Calculated properties

ZrN (I4/mmm), neutral Zr vacancy, under -3% of biaxial strain in the (001) plane, 32-atom cell; PBE; mean outward relaxation of the nearest neighbours around the defect: 0.042 Å; maximum atomic displacement in the host lattice: 0.092 Å
ferrite (Fe), (111) slab, 4.9 Å thick film; LDA; workfunction: 3.86 eV; vs experiment: work function 4.81 eV (bcc, single crystal, (111) face, photoemission)
M'-YTaO4 (P2/c); HSEsol; computed largest spacing between adjacent energy levels near the Fermi level: 5.527 eV; computed electronic gap between occupied and empty levels: 5.527 eV; vs experiment: optical gap 5.1 eV (at an unstated temperature, from absorption and luminescence, on a powder)
orthorhombic Hg1 O4 S1 (Pmn2₁); PBE+D3(BJ); formation energy per atom: -1.07 eV/atom; vs experiment: formation enthalpy -707.5 kJ/mol (298 K)
monoclinic Ge2 Sb4 Se1 Te7 (Cm), atomically thin sheet, 1-layer-thick film; rev-vdW-DF2 (remark: doubtful); EA: 4.26 eV
GaB3N3As (Cm), sheet, 1 layer; LDA (remark: doubtful); EA: 3.29 eV
(112̄0)-oriented trigonal Hg3 Se1 Te2 surface (P3m1), 9.1 Å thick film; PBEsol; EA: 4.44 eV
orthorhombic S3 Se1 Zn4 (Amm2); r²SCAN0; computed band gap: 4.01 eV
rhombohedral Ge1 Mg1 O3 (R32); SevenNet-0 (machine-learned potential); C44: 84.31 GPa
zinc-blende BP, neutral vacancy on the B sublattice, 54 atoms per supercell; PBE; computed largest spacing between adjacent energy levels near the Fermi level: 0.567 eV; computed electronic gap between occupied and empty levels: 0.000 eV; vs experiment: undoped BP (zinc blende, F-43m): band gap 2.02 eV (single crystal, 298 K, indirect, photo-emf at Au contact)
monoclinic Al2 Ga1 O8 Sc1 Si1 (Cm); PBE; density: 3.881 g/cm3; mean nearest-neighbour distance: 1.835 Å; lattice constant a: 12.29 Å; b: 2.961 Å; c-axis lattice parameter: 9.464 Å; conventional unit cell angle β: 126.2 °
GaAlInP3 (P3m1), (11-20) surface, 9.9 Å film; PBEsol+D3(BJ) (remark: doubtful: it includes the strain energy of another functional's geometry); surface energy σ: 1.05 J/m2